lithium metaborate (LiBO2) in C2/c by HSE06+D3 => mass per unit volume 2.156 g/cm3, average nearest-neighbor distance 1.564 Å, lattice parameter a 5.522 Å, b 7.913 Å, c 4.001 Å, lattice parameter β (conventional cell) 118.8 degrees [experimental value: LiBO2 (P21/c): density 2.18 g/cm³]
K2GeBr4 in C2/m by hybrid DFT (HSE06) => mass per unit volume 3.367 g/cm3, average nearest-neighbor distance 2.972 Å, lattice parameter a 13.99 Å, b 4.240 Å, c 8.911 Å, lattice parameter β (conventional cell) 118.6 degrees
Ba2HoSbO6 in Fm-3m, -4.5% biaxial strain in the (001) plane by DFT (PBEsol) (remark: not the ground state) => mass per unit volume 7.878 g/cm3, average nearest-neighbor distance 2.144 Å, shortest O–X distance (X in the first shell) 1.918 Å, first-shell O bond distance (max.) 2.270 Å, strain perpendicular to the (001) plane 2.783 %
Ba2LaNbO6 in R-3 by DFT (r2SCAN) => mass per unit volume 6.176 g/cm3, average nearest-neighbor distance 2.185 Å, lattice parameter a 6.159 Å, c 14.79 Å, avg. NN distance at the Nb site (6 neighbors) 2.005 Å
Ir6Pb5Ge in R32 by DFT (r2SCAN) => mass per unit volume 15.48 g/cm3, average nearest-neighbor distance 2.609 Å, lattice parameter a 7.013 Å, c 17.09 Å, average distance between Pb and its 6 nearest neighbours 2.786 Å, average distance between Ge and its 6 nearest neighbours 2.531 Å
Al2Si2SO5 in Cm by hybrid DFT (HSE06) => mass per unit volume 3.144 g/cm3, average nearest-neighbor distance 1.753 Å, lattice parameter a 4.919 Å, b 8.355 Å, c 5.747 Å, lattice parameter β (conventional cell) 96.48 degrees
V2Ru3Cu in P4/mmm by DFT (r2SCAN) => mass per unit volume 9.895 g/cm3, average nearest-neighbor distance 2.535 Å, lattice parameter a 3.010 Å, c 8.680 Å, avg. NN distance at the Cu site (14 neighbors) 2.737 Å
SrMgAgAl2 in Imm2 by DFT (r2SCAN) => mass per unit volume 3.890 g/cm3, average nearest-neighbor distance 2.822 Å, lattice parameter a 4.423 Å, b 4.557 Å, c 11.60 Å, avg. NN distance at the Ag site (5 neighbors) 2.722 Å
Rb2InBiBr5Cl in P1 by hybrid DFT (HSE06) => mass per unit volume 3.813 g/cm3, average nearest-neighbor distance 2.978 Å, lattice parameter a 8.332 Å, b 8.352 Å, c 8.208 Å, mean nearest-neighbour distance of Cl 2.725 Å
LiNbO3-type magnesium metasilicate by DFT (r2SCAN) => mass per unit volume 3.987 g/cm3, average nearest-neighbor distance 1.804 Å, lattice parameter a 4.829 Å, c 12.42 Å, avg. NN distance at the Si site (3 neighbors) 1.755 Å [experimental value: MgSiO3 (orthorhombic): density 3.198 g/cm³ (single crystal, 298 K, X-ray density)]
CdHg2Zn2Se5 in I-4m2 by DFT (r2SCAN) => mass per unit volume 6.509 g/cm3, average nearest-neighbor distance 2.563 Å, lattice parameter a 4.194 Å, c 30.15 Å, avg. NN distance at the Cd site (4 neighbors) 2.638 Å
PbSi4C5 in I-4 by DFT (r2SCAN) => mass per unit volume 5.454 g/cm3, average nearest-neighbor distance 1.922 Å, lattice parameter a 7.136 Å, c 4.539 Å, avg. NN distance at the Pb site (4 neighbors) 2.227 Å
vanadium pentasulfide (V2S5) in P2_1/m by r²SCAN+D3(BJ) => mass per unit volume 3.097 g/cm3, average nearest-neighbor distance 2.150 Å, lattice parameter a 7.507 Å, b 4.465 Å, c 8.394 Å, lattice parameter β (conventional cell) 91.98 degrees [experimental value: V2S5 (phase not stated): density 3 g/cm³ (specific gravity)]
cobalt diboride (CoB2) in Pmmn by DFT (PBEsol) => mass per unit volume 5.852 g/cm3, average nearest-neighbor distance 1.858 Å, lattice parameter a 2.865 Å, b 4.317 Å, c 3.697 Å, avg. NN distance at the Co site (8 neighbors) 2.051 Å
SrLaPd2 in P4/mmm by DFT (r2SCAN) => mass per unit volume 7.182 g/cm3, average nearest-neighbor distance 3.142 Å, lattice parameter a 3.716 Å, c 7.355 Å, avg. NN distance at the Sr site (14 neighbors) 3.505 Å
CdPbAs2 in P-4m2 by DFT (r2SCAN) => mass per unit volume 6.497 g/cm3, average nearest-neighbor distance 2.668 Å, lattice parameter a 4.403 Å, c 6.189 Å, avg. NN distance at the Pb site (4 neighbors) 2.740 Å
SrAg3Ga in I4mm by DFT (PBEsol) => mass per unit volume 7.268 g/cm3, average nearest-neighbor distance 2.711 Å, lattice parameter a 4.679 Å, c 10.04 Å, avg. NN distance at the Sr site (18 neighbors) 3.517 Å
Ag6CuNiIn4 in Cm by DFT (PBEsol) => mass per unit volume 9.889 g/cm3, average nearest-neighbor distance 2.771 Å, lattice parameter a 6.277 Å, b 9.186 Å, c 7.327 Å, lattice parameter β (conventional cell) 102.4 degrees
Ga3Al4P3As4 in R3m by DFT (r2SCAN) => mass per unit volume 3.866 g/cm3, average nearest-neighbor distance 2.401 Å, lattice parameter a 3.949 Å, c 67.72 Å, avg. NN distance at the Ga site (4 neighbors) 2.417 Å
RuCu2Al3 in P4/mmm by DFT (r2SCAN) => mass per unit volume 6.540 g/cm3, average nearest-neighbor distance 2.557 Å, lattice parameter a 3.013 Å, c 8.646 Å, avg. NN distance at the Cu site (14 neighbors) 2.752 Å
TiPt2Ge3 in Pm by DFT (r2SCAN) => mass per unit volume 10.72 g/cm3, average nearest-neighbor distance 2.499 Å, b 3.784 Å, lattice parameter β (conventional cell) 114.0 degrees, avg. NN distance at the Ti site (7 neighbors) 2.695 Å
TiCrNiAl in F-43m, +2.4% uniaxial strain along [001] by DFT (r2SCAN) => mass per unit volume 5.475 g/cm3, average nearest-neighbor distance 2.635 Å, shortest Ni–X distance (X in the first shell) 2.635 Å, first-shell Ni bond distance (max.) 2.635 Å, average strain perpendicular to the loading direction -0.931 %
AuSiP2 in P-4m2 by DFT (r2SCAN) => mass per unit volume 6.125 g/cm3, average nearest-neighbor distance 2.306 Å, lattice parameter a 3.627 Å, c 5.916 Å, avg. NN distance at the Au site (4 neighbors) 2.413 Å
GePTe3 in R-3 by rVV10 => mass per unit volume 5.228 g/cm3, average nearest-neighbor distance 2.621 Å, lattice parameter a 7.087 Å, c 21.31 Å, avg. NN distance at the P site (6 neighbors) 3.006 Å
LiCu2SbS4 in I-4 by DFT (r2SCAN) => mass per unit volume 3.996 g/cm3, average nearest-neighbor distance 2.319 Å, lattice parameter a 5.401 Å, c 10.94 Å, avg. NN distance at the Cu site (4 neighbors) 2.298 Å
InGaO3 II by DFT (PBEsol) => mass per unit volume 6.687 g/cm3, average nearest-neighbor distance 1.991 Å, lattice parameter a 3.326 Å, c 12.05 Å, avg. NN distance at the In site (6 neighbors) 2.190 Å [experimental value: a = 3.31, c = 12.039 Å (diffraction)]
chalcopyrite ZnSnN2 in I-42d by DFT (r2SCAN) => mass per unit volume 6.533 g/cm3, average nearest-neighbor distance 2.057 Å, lattice parameter a 4.746 Å, c 9.575 Å, avg. NN distance at the Zn site (4 neighbors) 2.052 Å
Cs2Li4BrCl5 in I-42m by hybrid DFT (HSE06) => mass per unit volume 2.883 g/cm3, average nearest-neighbor distance 2.603 Å, lattice parameter a 5.751 Å, c 19.18 Å, average distance between Br and its 2 nearest neighbours 2.520 Å, average distance between Cl and its 2 nearest neighbours 2.435 Å
WTiSi2 in P4mm by DFT (r2SCAN) => mass per unit volume 8.349 g/cm3, average nearest-neighbor distance 2.608 Å, lattice parameter a 3.274 Å, c 5.341 Å, avg. NN distance at the Ti site (14 neighbors) 2.858 Å
CaYPd4Mg2 in P-6m2 by DFT (r2SCAN) => mass per unit volume 6.318 g/cm3, average nearest-neighbor distance 2.774 Å, lattice parameter a 4.506 Å, c 9.018 Å, avg. NN distance at the Mg site (6 neighbors) 2.707 Å
Sr3Ga2As4 in C2/c by hybrid DFT (HSE06) => mass per unit volume 4.771 g/cm3, average nearest-neighbor distance 2.687 Å, lattice parameter a 13.57 Å, b 10.53 Å, c 6.841 Å, lattice parameter β (conventional cell) 90.19 degrees [experimental value: density 4.847 g/cm³ (single crystal, 200 K, calculated from X-ray cell)]
HfNbSnS6 in R3 by r²SCAN+D3(BJ) => mass per unit volume 4.849 g/cm3, average nearest-neighbor distance 2.482 Å, lattice parameter a 6.306 Å, c 17.38 Å, avg. NN distance at the Nb site (6 neighbors) 2.483 Å